Task: estimate the r²SCAN result for calcium on the tin site in alpha-PbO2-type SnO2 (site fraction 1/8).
Answer: cell length a 4.739 angstrom, unit-cell parameter b 5.899 angstrom, lattice parameter c 5.323 angstrom, mean dopant–neighbour distance over the 6 closest atoms 2.285 angstrom and volume change per atom 4.541 %

Task: estimate the r²SCAN result for Zn substituting for In in La3RhAg2In3 in P31m (1 in 9).
Answer: cell length a 7.588 angstrom, lattice parameter c 4.498 angstrom, mean dopant–neighbour distance over the 12 closest atoms 3.193 angstrom and volume change per atom -0.943 %

Q: What does GGA-PBEsol give for tantalum on the tungsten site in WMo5Co7 in R3m (site fraction 1/4)?
A: The cell length a is 4.694 angstrom, the lattice parameter c is 25.18 angstrom, the mean dopant–neighbour distance over the 16 closest atoms is 2.777 angstrom and the volume change per atom is 0.259 %.

Task: estimate the r²SCAN result for nickel on the cobalt site in MgLaCoAl2 in P4/mmm (site fraction 1/8).
Answer: cell length a 4.579 angstrom, lattice parameter c 4.762 angstrom, mean dopant–neighbour distance over the 6 closest atoms 2.338 angstrom and volume change per atom 0.275 %

Task: estimate the r²SCAN result for tellurium on the scandium site in Sc4C3 in I-43d (site fraction 1/16).
Answer: cell length a 7.244 angstrom, mean dopant–neighbour distance over the 3 closest atoms 2.173 angstrom and volume change per atom 1.629 %

Task: estimate the r²SCAN result for hafnium on the yttrium site (14-fold site) in Y3ZrRh4 in P4/mmm (site fraction 1/12).
Answer: cell length a 3.353 angstrom, lattice parameter c 13.71 angstrom, mean dopant–neighbour distance over the 14 closest atoms 3.072 angstrom and volume change per atom -0.815 %

Task: estimate the r²SCAN result for Co3Cu4 in Imm2.
Answer: cell length a 2.469 angstrom, unit-cell parameter b 3.628 angstrom, lattice parameter c 17.52 angstrom, density 9.119 g/cm^3, average nearest-neighbor distance 2.462 angstrom and minimum interatomic distance 2.445 angstrom

Task: estimate the r²SCAN+D3(BJ) result for cobalt on the tellurium site in β-GaTe (site fraction 1/16).
Answer: cell length a 4.051 angstrom, lattice parameter c 16.75 angstrom, mean dopant–neighbour distance over the 3 closest atoms 2.416 angstrom and volume change per atom -2.389 %

Task: estimate the r²SCAN result for CuBSSe in Cc.
Answer: cell length a 7.272 angstrom, unit-cell parameter b 7.271 angstrom and lattice parameter c 5.847 angstrom

Q: What does r²SCAN give for La9In3O2 in P-3m1?
A: The cell length a is 7.229 angstrom and the lattice parameter c is 8.873 angstrom.

Task: estimate the r²SCAN result for Pt5Pd2Zn in I4/mmm.
Answer: cell length a 3.896 angstrom and lattice parameter c 15.71 angstrom

Q: What does HSE give for N substituting for O (next to 1 Ge, 1 Hf and 1 Sn) in HfSnGe2O8 in C2/m (1 in 24)?
A: The cell length a is 9.238 angstrom, the unit-cell parameter b is 6.099 angstrom, the lattice parameter c is 4.620 angstrom, the mean dopant–neighbour distance over the 3 closest atoms is 2.037 angstrom and the volume change per atom is 0.612 %.

Task: estimate the r²SCAN+D3(BJ) result for antimony on the selenium site in Ta3WS6Se2 in Imm2 (site fraction 1/4).
Answer: cell length a 3.273 angstrom, unit-cell parameter b 25.14 angstrom, lattice parameter c 5.747 angstrom, mean dopant–neighbour distance over the 3 closest atoms 2.896 angstrom and volume change per atom 0.838 %

Task: estimate the r²SCAN result for copper on the aluminum site (11-fold site) in delta-Pd2Al3 (11.1% Cu substitution).
Answer: cell length a 4.191 angstrom, lattice parameter c 5.186 angstrom, mean dopant–neighbour distance over the 11 closest atoms 2.766 angstrom and volume change per atom -0.766 %

Task: estimate the HSE result for aluminum on the boron site in Sr2BN2F in Pnma (25% Al substitution).
Answer: cell length a 9.789 angstrom, unit-cell parameter b 3.923 angstrom, lattice parameter c 10.70 angstrom, mean dopant–neighbour distance over the 2 closest atoms 1.716 angstrom and volume change per atom 4.148 %

Task: estimate the r²SCAN result for HgZn7Se8 in Pm.
Answer: cell length a 7.021 angstrom, unit-cell parameter b 4.043 angstrom and lattice parameter c 13.45 angstrom

Task: estimate the r²SCAN result for SrAgCu2Sb2 in P-3m1.
Answer: cell length a 4.416 angstrom and lattice parameter c 7.871 angstrom

Q: What does HSE give for Sr2CaWN4 in Pmn21?
A: The cell length a is 7.650 angstrom, the unit-cell parameter b is 6.823 angstrom and the lattice parameter c is 5.674 angstrom.

Task: estimate the r²SCAN result for Y2ZnGeN4 in Pm.
Answer: cell length a 5.254 angstrom, unit-cell parameter b 3.477 angstrom and lattice parameter c 6.864 angstrom

Task: estimate the r²SCAN result for Hf6CoPd2 in Amm2.
Answer: cell length a 3.319 angstrom, unit-cell parameter b 13.92 angstrom, lattice parameter c 7.432 angstrom, density 12.99 g/cm^3, average nearest-neighbor distance 2.655 angstrom and minimum interatomic distance 2.512 angstrom

When Ti2N (I41/amd) is measured, a = 4.149, c = 8.786 Å (powder neutron diffraction). When Ti2N (P42/mnm) is measured, the density is 4.913 g/cm³ (X-ray density).
Q: What does r²SCAN give for delta′-Ti2N in I41/amd?
A: The cell length a is 4.129 angstrom, the lattice parameter c is 8.853 angstrom, the density is 4.830 g/cm^3, the average nearest-neighbor distance is 2.047 angstrom and the minimum interatomic distance is 2.047 angstrom.

Task: estimate the r²SCAN result for zinc on the nickel site (12-fold site) in Ni7As2Te in I4/mmm (7.14% Zn substitution).
Answer: cell length a 3.901 angstrom, lattice parameter c 17.50 angstrom, mean dopant–neighbour distance over the 12 closest atoms 2.658 angstrom and volume change per atom 2.022 %

Task: estimate the GGA-PBEsol result for a (11-20) surface slab of Ge3C (thickness ≈ 7 Å, indexed as {110} in the underlying cubic cell).
Answer: cell length a 6.282 angstrom, unit-cell parameter b 12.24 angstrom, average nearest-neighbor distance 2.077 angstrom and z_max − z_min of the atomic positions 6.856 angstrom

Q: What does r²SCAN give for K3ZnF6 in I4/m?
A: The cell length a is 6.013 angstrom and the lattice parameter c is 8.950 angstrom.

Q: What does r²SCAN give for MgZnO2 in P4/nmm?
A: The cell length a is 2.998 angstrom and the lattice parameter c is 8.472 angstrom.

Task: estimate the GGA-PBEsol result for Ba2Pd6GeAs in R-3m.
Answer: cell length a 6.654 angstrom and lattice parameter c 16.56 angstrom

Q: What does r²SCAN give for Zr5TaGe4 in P4/m?
A: The cell length a is 7.084 angstrom and the lattice parameter c is 3.772 angstrom.

Task: estimate the r²SCAN result for HgTl2F2 in I4/mmm.
Answer: cell length a 4.203 angstrom and lattice parameter c 14.12 angstrom

Task: estimate the rev-vdW-DF2 result for GeSb2Se4 in R3m.
Answer: cell length a 4.022 angstrom and lattice parameter c 38.94 angstrom

Q: What does r²SCAN give for tellurium on the sulfur site (site 4 of 4) in AgS2 in Cc (site fraction 1/24)?
A: The cell length a is 6.409 angstrom, the unit-cell parameter b is 11.20 angstrom, the lattice parameter c is 7.889 angstrom, the d_avg (doped site to nearest atom) is 2.493 angstrom and the volume change per atom is 1.731 %.

Task: estimate the r²SCAN result for rhodium on the cadmium site in Sr2PbO4-type Cd2SnO4 (site fraction 1/8).
Answer: cell length a 5.581 angstrom, unit-cell parameter b 9.901 angstrom, lattice parameter c 3.199 angstrom, mean dopant–neighbour distance over the 6 closest atoms 2.319 angstrom and volume change per atom -0.456 %

Task: estimate the r²SCAN result for cubic perovskite KCuF3.
Answer: cell length a 3.999 angstrom